Simulation summary

rhombohedral Li2ClI (space group #166) by PBE → calculated energy band gap 3.39 eV
Sn3S4Se2 (space group C2/m), sheet, 2 layers by HSE06@PBE → calculated energy band gap 1.55 eV
orthorhombic WMoO6 (space group #38) by LDA (remark: doubtful: the gap is so narrow that the bands may be crossed or inverted) → calculated energy band gap 0.04 eV
monoclinic Hf3ZrN4Cl4 (space group #8) by optB88-vdW → calculated energy band gap 2.07 eV
beta-GaS (space group #194) by HSE06 → calculated energy band gap 2.29 eV; vs measured: band gap 2.53 eV (beta polytype, hexagonal, 300 K, photomodulated reflectance)
trigonal Pt3SSe5 (space group #157) by HSE06 (remark: doubtful: the step to a band edge, which was taken from another method's bands, may not hold here) → calculated energy band gap 0.00 eV
zinc-blende InP (space group F-43m) by GW (G0W0@PBE) → calculated energy band gap 1.10 eV; vs measured: band gap 1.35 eV (cubic (-43m))
Janus SnSSe (space group #156), freestanding sheet, layer count 4 by HSEsol (remark: doubtful: the run may have ended in a false, metastable or unconverged electronic or spin state) → calculated energy band gap 1.23 eV; vs measured: SnSSe (alloy, P-3m1): band gap 1.59 eV (nanostructure, diffuse reflectance)
triclinic In4Al3GaP4As4 (space group #1) by HSE06@PBE → calculated energy band gap 1.74 eV
P-Cu2WS4, freestanding sheet, layer count 3 by HSE06 → calculated energy band gap 2.32 eV; vs measured: Cu2WS4 (I-42m): optical gap 2.1 eV (roughly, at an unstated temperature, by diffuse reflectance, on a powder)
SnSe2 (space group I-42d), (110) surface, 13.4 Å film by HSE06@PBE → calculated energy band gap 2.06 eV; vs measured: bulk SnSe2 (P-3m1): band gap 1.2 eV (300 K, optical absorption)
polar orthorhombic ZrO2, (100) face, t_film = 5.3 Å by HSE06@PBE → calculated energy band gap 5.65 eV; vs measured: bulk ZrO2 (phase not stated): band gap 5.8 eV